Computed values

Crystal & Space group & System & Functional & Remark & Highest phonon wavenumber at q = 0 (without LO–TO splitting) [cm^-1] & measured \\
\hline
monoclinic benzene (C6H6) & P21/c & at 0.5 GPa & rVV10 & without LO-TO splitting & 3117 & - \\
cubic Ta7Ge & Pm-3, No. 200 & - & DFT-HSE06 & without LO-TO splitting & 248 & - \\
hexagonal Hf2CBi & P63/mmc, No. 194 & - & DFT-HSE06 & without LO-TO splitting & 578 & - \\
MgCu2SiS4 & I-42m & - & DFT-PBEsol & without LO-TO splitting & 499 & - \\
rhombohedral Al4BN4Sb & R3m, No. 160 & - & MACE-MPA-0 (machine-learned potential) & without LO-TO splitting & 791 & - \\
orthorhombic Ti5Ru6Al & Immm, No. 71 & - & DFT-PBEsol & without LO-TO splitting & 344 & - \\
trigonal Fe5Pb & P-3m1, No. 164 & - & PET-OMat-S (machine-learned potential) & without LO-TO splitting & 244 & - \\
orthorhombic MnFe2Pb3 & Cmmm, No. 65 & - & DFT-PBEsol & without LO-TO splitting & 235 & - \\
trigonal Pt2Cu7 & P-31m, No. 162 & - & DFT-PBEsol & without LO-TO splitting & 247 & - \\
hexagonal LaZnGa & P63mc, No. 186 & - & PET-MAD-S 1.6 (machine-learned potential) & without LO-TO splitting & 165 & - \\
orthorhombic SiGe11 & C222, No. 21 & - & GFN1-xTB (tight binding) & without LO-TO splitting & 304 & - \\
Pb2HgS2Br2 & C2/m & - & DFT (LDA) & doubtful: it relaxed to a cell whose proportions differ from the given one's by over 8%; without LO-TO splitting & 354 & - \\
tetragonal Mo2Al3 & I4/mmm, No. 139 & - & MACE-MPA-0 (machine-learned potential) & without LO-TO splitting & 325 & - \\
rhombohedral Sr2AsCl & R-3m, No. 166 & - & HISS & without LO-TO splitting & 171 & - \\
monoclinic Ni2Cu5 & C2/c, No. 15 & - & EAM (force field) & without LO-TO splitting & 280 & - \\
orthorhombic RbHg2ScTe4 & I222, No. 23 & - & DFT-PBEsol & without LO-TO splitting & 239 & - \\
Co4AgAl5 & P4/mmm & - & MACE-MPA-0 (machine-learned potential) & without LO-TO splitting & 362 & - \\
orthorhombic TiNbCo5Pt & Pmm2, No. 25 & - & PET-OMat-S (machine-learned potential) & without LO-TO splitting & 263 & - \\
CsAuO & Cmcm & - & N12 & without LO-TO splitting & 522 & - \\
tetragonal BaSr3Pd & I4mm, No. 107 & - & WC & without LO-TO splitting & 145 & - \\
orthorhombic AgSbTe & Pnma, No. 62 & - & SevenNet-l3i5 (machine-learned potential) & without LO-TO splitting & 164 & - \\
tetragonal W2NbAl5 & I4/mmm, No. 139 & - & PET-OMAD-S (machine-learned potential) & without LO-TO splitting & 352 & - \\
orthorhombic Mn3Cu2Cd3 & Immm, No. 71 & - & PET-OMat-S (machine-learned potential) & without LO-TO splitting & 193 & - \\
In4Ga3AlSb8 & P-4m2 & - & PET-OMat-S (machine-learned potential) & without LO-TO splitting & 301 & - \\
Hf3ZrC3N & Amm2 & - & PET-MAD-S 1.6 (machine-learned potential) & without LO-TO splitting & 671 & - \\
tetragonal Au4Cu3Li & I4/mmm, No. 139 & - & DFT-HSE06 & without LO-TO splitting & 375 & - \\
monoclinic GaNBr & C2/m, No. 12 & - & rVV10 & without LO-TO splitting & 2313 & - \\
Ti6Y2N & P-3m1 & - & PET-OMAD-S (machine-learned potential) & without LO-TO splitting & 573 & - \\
orthorhombic Cu2SnS2Te & Imm2, No. 44 & - & WC & without LO-TO splitting & 321 & - \\
trigonal SrScNi2Ga2 & P-3m1, No. 164 & - & DFT-HSE06 & without LO-TO splitting & 246 & - \\
halite (common salt) & - & - & DFT (LDA) & without LO-TO splitting & 193 & NaCl (Fm-3m): highest zone-centre phonon = 164 cm⁻¹ (film, far-infrared transmission) \\
hexagonal Ba6CdBiSb & P-6, No. 174 & - & SevenNet-0 (machine-learned potential) & without LO-TO splitting & 80 & - \\